{"formula": "Y4Au3Cd", "sg": "P4/mmm", "xc": "r²SCAN+SOC", "formation energy [eV/atom]": -0.83}
{"formula": "Zr3Sb2", "sg": "R-3m", "xc": "DFT-r2SCAN", "remark": "without LO-TO splitting", "highest zone-center phonon frequency [cm-1]": 223}
{"formula": "TaWSi2C4", "sg": "P3m1", "xc": "PET-OMAD-S (machine-learned potential)", "elastic constant C44 [GPa]": 49.55, "Poisson's ratio (Hill average)": 0.331, "longitudinal speed of sound in a polycrystal [km/s]": 6.337, "transverse speed of sound in a polycrystal [km/s]": 3.183, "elastic Debye temperature [K]": 466.7}
{"formula": "CuAl", "sg": "Pnma", "xc": "DFT-HSE06", "volume [Å³/atom]": 14.1, "measured": "CuAl (C2/m): volume 14.03 Å³/atom (diffraction)"}
{"formula": "NbIrRhPt", "sg": "Pmmm", "xc": "DFT-r2SCAN", "volume [Å³/atom]": 14.9}
{"formula": "aluminum monoxycarbide", "sg": "R-3m", "xc": "DFT-r2SCAN", "lowest optical phonon at the zone centre (negative if imaginary) [cm⁻¹]": 154.5}
{"formula": "lithium nitrate", "sg": "R32", "xc": "DFT-HSE06", "formation energy [eV/atom]": -0.94, "measured": "LiNO3 (R-3c): formation enthalpy -483.1 kJ/mol (298 K)"}
{"formula": "Fr2Na3I3Cl2", "sg": "Cm", "xc": "PET-MAD-S 1.6 (machine-learned potential)", "highest zone-centre vibration of the computed cell [cm⁻¹]": 201.3, "energy of mixing from Fr2Na3I5 and Fr2Na3Cl5 in the C2/m structure [meV/atom]": 16.05}
{"formula": "Fe2CoPd", "sg": "Cmmm", "xc": "MS0", "net magnetic moment [μB/atom]": 2.00}
{"formula": "Y6Pd2LiZn3", "sg": "I4mm", "xc": "DFT-r2SCAN", "density [g/cm³]": 5.840, "mean distance to the nearest neighbour [Å]": 3.030, "lattice constant a [Å]": 5.035, "lattice constant c [Å]": 21.30, "mean distance from the Zn site to its first shell of neighbours [Å]": 3.248}
{"formula": "BeSe", "sg": "P42/mnm", "xc": "DFT-r2SCAN", "calculated smallest direct gap [eV]": 3.871, "measured": "BeSe (zincblende, F-43m): smallest direct gap 5.5 eV (direct gap at zone centre)"}
{"formula": "Cd2Zn2S3Se", "sg": "R3m", "xc": "DFT-HSE06", "formation energy [eV/atom]": -0.83}